Calculated properties

* CdZn3Te4 in P-43m: G₀W₀@r2SCAN (with r2SCAN's spin-orbit coupling added) calculated least direct gap by G0W0 with spin-orbit coupling 2.01 eV, calculated excess of the least direct gap over the band gap by G0W0 with spin-orbit coupling 0.00 eV
* ZrRhCu in Cmcm, (010) facet: DFT (r2SCAN) surface energy 1.73 J/m2
* YRhO3 in Pnma, (010) facet: DFT (r2SCAN) (remark: may be polar) surface energy 2.13 J/m2
* rhombohedral LaOF: vdW-DF3-opt2 volume 15.8 Å³/atom; vs lab value: volume = 15.96 Å³/atom (diffraction)
* BaLa2Te3 in P-3m1, (10-11) facet: r2SCAN+rVV10 work function 2.07 eV
* NdPt in Pnma: DFT (r2SCAN) volume 24.1 Å³/atom; vs lab value: NdPt (Cmcm): volume = 23.51 Å³/atom (diffraction)
* Hf4ZrN5 in I4/m, dilute Ta solute: DFT-PBEsol heat of solution of Ta on Zr's site -0.98 eV, heat of solution of Ta on Zr's site at saturation 0.43 eV, change of volume by one atom of Ta on Zr's site -2.9 Å³
* Rh16W7TeO48 in Fmmm: hybrid DFT (HSE06) calculated band gap 1.26 eV
* Ho3CrO6 in R-3, (21-34) facet: r2SCAN+rVV10 (remark: 4f levels left out) semilocal electron affinity 1.21 eV, semilocal ionisation energy 4.16 eV
* ZrNbC2 in R-3m, (10-14) surface: DFT (r2SCAN) adsorption energy of whole NH3 in r2SCAN -0.84 eV
* Na2CdGe2Se6 in Cc: DFT (r2SCAN) formation energy -0.73 eV/atom
* wurtz-kesterite Ag2ZnSiS4: DFT (r2SCAN) density 4.36 g/cm³, energy above competing phases -15 meV/atom, cohesive energy 3.58 eV/atom; vs lab value: density = 4.366 g/cm³ (monoclinic, calculated from X-ray cell)
* La2RhGe3 in P6/mmm, (20-21) facet: DFT (r2SCAN) work function 3.52 eV
* Sr8P5F in P1, (-111) facet: r2SCAN+rVV10 surface energy 0.71 J/m2
* CaZnO2 in Pnma: hybrid DFT (HSE06) calculated least direct gap 3.79 eV
* ZrMnSi2 in Immm, (101) facet: DFT (r2SCAN) (remark: on (101), nearest to Mn) barrier to splitting adsorbed H2 in r2SCAN 0.01 eV, energy of H2's fragments side by side in r2SCAN -1.36 eV, transition-state energy for splitting H2 in r2SCAN -0.24 eV
* wurtzite-derived Zn2PN3, point defect Ga_Zn: r2SCAN, against HSE06's band edges defect's donor level, below the conduction-band bottom 0.12 eV, defect's acceptor level, above the valence-band top 4.13 eV, defect's deepest level, from the nearer band edge 0.12 eV
* Er2MgSe4 in Pnma: r2SCAN+rVV10 volume 27.0 Å³/atom
* AgGaSeS in Cc: hybrid DFT (HSE06) calculated band gap 1.85 eV; vs lab value: AgGaSeS (alloy, I-42d): band gap = 2.33 eV (nanostructure, UV-vis absorption edge extrapolation)
* SrLa2O4 in Pnma: DFT (r2SCAN) net magnetic moment 0.00 μB/atom
* CdIn4P4S in R3m, (11-23) facet: DFT (r2SCAN) (remark: may be polar) surface energy 0.82 J/m2
* Ba3H2As4O14 in C2/c: the study of doping limits (r2SCAN, against HSE06's band edges) n-type doping limit below the conduction-band bottom 2.07 eV, p-type doping limit above the valence-band top 1.87 eV
* AgIn2SbTe2 in I-4m2, (001) facet: r2SCAN+rVV10 ionization energy 5.06 eV
* ZrTa3C4 in Pm-3m: DFT (r2SCAN) shear modulus 222 GPa, Young's modulus 537 GPa